HSE06 run on TiRu6Al5 in Cmmm, (010) surface, 19.0 Å film finished: WF = 4.8 eV
r2SCAN run on CuPd2Ta(100) surface in I4/mmm, t_film = 7.7 Å finished: WF = 4.9 eV
r2SCAN+D3(BJ)-ATM+SOC run on TiTe2 in P63mc, sheet, 3 layers finished: WF = 4.9 eV; vs observed: TiTe2 (1T-CdI2 type, P-3m1): work function 5.5 eV ((001) face, very-low-energy electron diffraction)
HISS run on Ag4Cu3 in C2/m, (001) surface, 7.5 Å film finished: WF = 3.9 eV
PBEsol run on AgBa4Ca(110) surface in P4/mmm, t_film = 8.7 Å finished: WF = 2.4 eV
HISS+SOC run on Pd6SiSn2, (10-10)-cut slab, thickness: approx. 12 Å, indexing: ordered cell, substitution: Pt for outermost Pd (remark: doubtful) finished: WF = 4.9 eV
TASK run on full-Heusler GeRu2Ti(110) surface, t_film = 6.4 Å finished: WF = 3.9 eV
MVS run on Ag4Sc(110) surface in I4/m, t_film = 9.2 Å finished: WF = 4.0 eV
PBEsol run on Mn5Fe2 in C2/c, (110) surface, 7.9 Å film (remark: doubtful) finished: WF = 4.3 eV
HSE06 run on Co2Fe(001) surface in C2/m, t_film = 7.9 Å finished: WF = 3.7 eV
r2SCAN+SOC run on AsGaInSb(110) surface in P4mm, t_film = 13.4 Å finished: WF = 4.3 eV
r2SCAN run on Ta2NbWC3 in R3m, (11-20) surface, 6.2 Å film finished: WF = 3.9 eV
r2SCAN+D3(BJ)-ATM run on SrInN in P4/nmm, (100) surface, 9.6 Å film finished: WF = 3.0 eV
PBEsol run on gamma′-trinickel aluminide(311) surface in Pm-3m, t_film = 6.4 Å finished: WF = 4.6 eV
HSE06 run on GaNiV4(100) surface in Cmmm, t_film = 9.8 Å finished: WF = 4.5 eV
r2SCAN run on IrLa6Sn2(10-10) surface in P-62m, t_film = 22.0 Å finished: WF = 2.5 eV
HSE06 run on LaAu2ZnGa2 in P-3m1, (11-20) surface, 4.4 Å film finished: WF = 4.2 eV
PBEsol run on Ba2O4V(001) surface in I4/mmm, t_film = 6.6 Å finished: WF = 1.1 eV
r2SCAN run on In5Pt(110) surface in I4/mcm, t_film = 7.0 Å finished: WF = 4.1 eV
r2SCAN run on IO5Sr2(100) surface in C2, t_film = 9.1 Å finished: WF = 3.8 eV
rev-vdW-DF2 run on PtSe3TaTe in Cm, two-dimensional crystal, 1 ML (remark: doubtful) finished: WF = 4.3 eV
SG4 run on AgAu4Cu3Sn4(010) surface in C2/m, t_film = 19.6 Å finished: WF = 4.5 eV
WC run on BaCaZn(110) surface in C2/m, t_film = 8.5 Å (remark: doubtful) finished: WF = 1.1 eV
vdW-DF3-opt2 run on Mg3N3W(001) surface in Cmcm, t_film = 8.9 Å finished: WF = 3.5 eV
r2SCAN run on Ir4Nb3Zn(110) surface in P4/mmm, t_film = 10.1 Å finished: WF = 4.5 eV
r2SCAN run on hcp barium(10-10) surface in P6_3/mmc, t_film = 15.0 Å finished: WF = 2.3 eV; vs observed: Ba (Im-3m): work function 2.49 eV (polycrystal, averaged literature data)
HSE06 run on AgCu5Pt4, (101)-cut slab, ~8 Å slab cut parallel to {501} of the tetragonal parent structure, with Co occupying the outermost Cu sites finished: WF = 4.7 eV
HSE12s run on Hf4Se, (100)-cut slab, thickness ≈ 8 Å, Zr substituted for the outermost Hf (remark: doubtful: this k-mesh is coarse for a metal) finished: WF = 3.1 eV
r2SCAN run on LaPdSb2, (100)-cut slab, thickness ≈ 9 Å, Bi substituted for the outermost Sb finished: WF = 3.7 eV
HSE06 run on AlTa6Ti8(10-11) surface in R-3, t_film = 11.8 Å finished: WF = 3.5 eV
r2SCAN+SOC run on Ag3CaIn(100) surface in I4mm, t_film = 6.2 Å finished: WF = 3.4 eV
MS1 run on Mg2IrSi2 in P4/mbm, (100) surface, 6.2 Å film finished: WF = 3.5 eV